DFT results

crystal, symmetry, case, method, remark, average volume per atom [Å³/atom], observed
C20H10BF2N3S4, No. 2, -, r²SCAN+rVV10, -, 11.6, -
HgxRu1−xS (x = 0.633), No. 216, random solid solution, r²SCAN+rVV10, "The cell didn't keep the structure that is given, since its atoms moved up to 1.6 Å from their sites, so its values are those of a distorted form", 21.7, -
ZrGeSi, No. 63, random solid solution, r²SCAN, -, 17.5, -
BaNb0.5Ti0.5O3, Pm-3m, random alloy, r²SCAN, -, 13.3, -
Ca2Ga1.286Al0.714O5, Ima2, random alloy, r²SCAN, -, 11.8, -
Sr2Ru0.733Rh0.267O4, No. 139, random solid solution, r²SCAN, -, 13.8, -
PtMgSr2, No. 160, -, r²SCAN+rVV10, -, 34.6, -
Ca3Ag3Al, C2/m, -, r²SCAN, -, 25.3, -
Sc3YEr2Tb6, No. 12, -, r²SCAN, -, 30.4, -
NbCu2Se4, No. 111, -, r²SCAN+rVV10, -, 23.9, -
HfIn2I4Cl2, No. 12, -, r²SCAN+rVV10, -, 34.7, -
PtTeSe4, No. 12, -, r²SCAN+rVV10, -, 24.8, -
Nb2Al0.25In0.75C, No. 194, random solid solution, r²SCAN, -, 15.5, -
InP1−xSbx (x = 0.511), No. 216, random solid solution, r²SCAN+rVV10, -, 29.8, -
β-SnS, No. 63, -, r²SCAN+rVV10, -, 23.9, SnS (Pnma): volume = 24.31 Å³/atom (diffraction)
MnIr1−xRhx (x = 0.25), No. 123, random solid solution, r²SCAN, -, 13.6, -